Ti3Co3GeSi2 (#189) | WC | mean density of states in a window of roughly ±0.2 eV centred on EF: 0.777 states/eV per atom
CoNi4Si10 (#166), -3% axial strain in the [0001] direction | GFN1-xTB (tight binding) | strain energy Es: 3.900 meV per atom | uniaxial stress σ (positive in tension): -3.126 GPa
CuFe2Co2Ni7 (P-4m2) | DFT (PBE) | mean density of states in a window of roughly ±0.4 eV centred on EF: 0.960 states/eV per atom | spin polarization around the Fermi energy: -55.20 % | highest spin magnetic moment among all atomic sites: 2.639 Bohr magnetons
SrLaC12 (#123) | optB88-vdW (remark: doubtful: it includes the strain energy of another functional's geometry) | enthalpy of formation: 1.5 eV atom⁻¹
zinc-blende boron phosphide, (001) biaxial strain, ε = +0.8% | PW91 | strain energy Es: 1.446 meV per atom | mean biaxial stress (tension positive): 2.981 GPa
cubic SrZrO3 (Pm-3m) | rev-vdW-DF2 | volume per atom: 14 Å3/atom [experimental value: SrZrO3 (Pnma): volume 13.79 Å³/atom (diffraction)]
Ge2Sc2Te5 (#164), +0.75% axial strain in the [0001] direction | rev-vdW-DF2 | theoretical VBM–CBM gap: 0.6 eV
O3-potassium chromium disulfide, (0001) biaxial strain, ε = -1.2% | DFT (PBEsol) | highest spin magnetic moment among all atomic sites: 2.725 Bohr magnetons | strain energy Es: 2.706 meV per atom | mean biaxial stress (tension positive): -1.646 GPa [experimental value: unstrained KCrS2 (R-3m): ordered moment 3.04 μB (for Cr, powder neutron diffraction)]
MgCdZnO3 (Cm), at 12 GPa | MACE-MPA-0 (machine-learned potential) | volume per atom: 12 Å3/atom
Cd4SiS6 (#9) | PET-OMat-S (machine-learned potential) | volume per atom: 24 Å3/atom [experimental value: volume 22.78 Å³/atom (diffraction)]
Nb3AsP2 (#8), Cm-type order, 50% pairs of dissimilar atoms | revTPSS (remark: doubtful: it includes the strain energy of another functional's geometry) | enthalpy of formation: -0.9 eV atom⁻¹
Ba2OTe (#166), (11-20)-plane biaxial strain: +1.5%, cell clamped out of plane | DFT (PBE) | frequency of the lowest Γ-point optical mode (negative values denote imaginary frequencies): -72.24 cm⁻¹